Simulation summary

Q: What does BLYP give for the (100) surface plane of W2Pt4Ni3 [#12] (d_slab = 8.1 Å)?
A: The vacuum work function is 4.03 eV.

Task: estimate the HISS result for VSnS4 [#13].
Answer: net spin moment 0.17 μ_B/atom

Q: What does MACE-MPA-0+D3(BJ) (machine-learned potential) give for Ca4Bi4O8IBr3 [#8]?
A: The ΔH_f is -2.19 eV per atom.

Task: estimate the HSE06 result for neutral antisite Ga on the In sublattice in InGaB2N4 [#121] (supercell of 72 atoms).
Answer: mean outward relaxation of the nearest neighbours around the defect -0.134 Å and displacement d_max of the most displaced host atom 0.134 Å

Task: estimate the LDA result for a substitutional Au impurity at the Mg site in orthorhombic MgGeN2 (substituted fraction x = 1/8) (remark: doubtful: it includes the strain energy of another functional's geometry).
Answer: substitutional energy 5.48 eV

Task: estimate the HSEsol result for the (100) surface plane of Ru2Rh3Pt4 [#12] (d_slab = 21.8 Å) (remark: doubtful: it includes the strain energy of another functional's geometry).
Answer: surface energy γ 3.29 J/m^2

Q: What does r2SCAN give for Pt2Si3 [#194]?
A: The cell length a is 3.910 Å, the unit cell dimension c is 12.02 Å, the mass density is 9.904 g/cm³, the nearest-neighbor distance averaged over all atoms is 2.463 Å and the separation of the closest pair of atoms is 2.420 Å.
As measured, Pt2Si3 (P63/mmc) has a = 3.841, c = 11.924 Å (film, X-ray diffraction).

Q: What does WC give for the (110) surface plane of Cd4S3Se [#31] (d_slab = 10.9 Å)?
A: The electron affinity is 4.44 eV.

Task: estimate the r2SCAN-L result for Nb2WS6 [#12] (remark: doubtful).
Answer: mean density of states in a window of roughly ±0.2 eV centred on E_F 0.326 states/eV per atom

Task: estimate the PBEsol result for the (110) surface plane of MnPtCuAl [#216] (d_slab = 8.5 Å).
Answer: computed energy gap 0.00 eV

Task: estimate the PBEsol result for Sc3Cu2In [#123].
Answer: atomic volume 18.2 Å³/atom

Task: estimate the B3PW91 result for MnPdPtO6 [P312] (remark: doubtful: it includes the strain energy of another functional's geometry).
Answer: formation energy referenced to the P-31m phases of MnPd2O6 and MnPt2O6 -3.135 meV atom⁻¹

Task: estimate the PBEsol+DMFT result for Co2PtPd [#123].
Answer: max. long-lived d moment (PM state) 1.840 μB and largest instantaneous d-shell magnetic moment 1.962 μB

Q: What does HISS give for a (10-10) thin film of FePt2 (with a thickness of about 13 Å)?
A: The mean density of states in a window of roughly ±0.2 eV centred on E_F is 0.360 states/eV per atom, the DOS spin polarization near E_F is -41.50 % and the largest single-site spin moment (m_max) is 3.737 μB.

Task: estimate the LDA result for the (10-10) surface plane of NiCuSb2 [#164] (d_slab = 7.0 Å).
Answer: surface energy γ 0.92 J/m^2

Task: estimate the PBEsol result for the (100) surface plane of HfNiGe2 [#31] (d_slab = 3.9 Å).
Answer: vacuum work function 4.81 eV